Simulation summary

Ta$_2$W$_3$Re$_2$ in No. 139 (spin-orbit: if heavy) was studied in the Boltzmann equation for a metal (r2SCAN, scaled by Ziman's formula, with PBEsol's spin-orbit correction), where its phonon-limited resistivity at 77 K from the Ziman formula (r2SCAN, including any spin-orbit correction) equals 3.81 μΩ cm.
The (0 1 0) surface of CuBeGaSe$_3$ in No. 8 was studied in r2SCAN meta-GGA, where its surface energy per unit area equals 0.41 J/m^2.
Within HSE06 hybrid DFT, Ca$_3$Ga$_2$Sn$_2$GeO$_{12}$ in No. 142 is found to have a mean atomic volume of 12.4 Å³ per atom.
Within r2SCAN meta-GGA, Cu$_2$MgIn$_2$S$_5$ in No. 8 is found to have a mean atomic volume of 21.5 Å³ per atom.
Within r2SCAN meta-GGA, the (0 1 0) surface of coesite (SiO$_2$) in No. 15 (remark: may be polar) is found to have a surface energy per unit area of 2.57 J/m^2. Experiment gives SiO2 (phase not stated) a mean surface energy of 0.287 J/m² (surface free energy in vacuo).
Within r2SCAN meta-GGA, VSiO$_3$ in No. 15 is found to have a mean atomic volume of 10.4 Å³ per atom.
Within r2SCAN+U, Fe$_2$O(SO$_4$)$_2$ in No. 64 is found to have a magnetic moment of 0.00 μ_B/atom.
Within r2SCAN meta-GGA, ε-Cu$_3$Sn in No. 59 is found to have a magnetic moment of 0.00 μ_B/atom.
SrGeO$_3$ in No. 2 was studied in HSE06 hybrid DFT, where its calculated bandgap energy equals 5.36 eV. In the lab, SrGeO3 (cubic perovskite, Pm-3m) shows a band gap of 2.7 eV.
In2F3 in C2/m was studied in HSE06 hybrid DFT, where its smallest vertical energy difference, up to 5 eV, between the electron band and the next band near the conduction band edge in HSE06 equals 2.23 eV.
beta-NaAlO$_2$ was studied in HSE06 hybrid DFT, where its HSE06 BTE lattice thermal conductivity κ$_L$ in the best-conducting direction at room temperature equals 10.13 W/(m·K).
Within r2SCAN meta-GGA, ScTiN$_2$ in No. 123 is found to have a B$_0$ of 251 GPa.
Within HSE06 hybrid DFT, Sr$_2$SnO$_4$ in No. 74 is found to have a calculated bandgap energy of 3.53 eV. Experiment gives Sr2SnO4 (Cmce) an optical gap of 4.6 eV (roughly, at an unstated temperature, by optical absorption).
Within anisotropic Eliashberg theory in PBEsol, ScZrRu$_2$ in No. 225 is found to have a superconducting transition temperature from anisotropic Eliashberg theory of 0.0 K.
Within r2SCAN meta-GGA, the (1 0 0) surface of Ta$_3$Ru$_4$Cu in No. 229 is found to have a vacuum work function of 3.41 eV.
Within r2SCAN+D4, YSF in No. 194 is found to have a ΔH$_f$ of -3.34 eV per atom.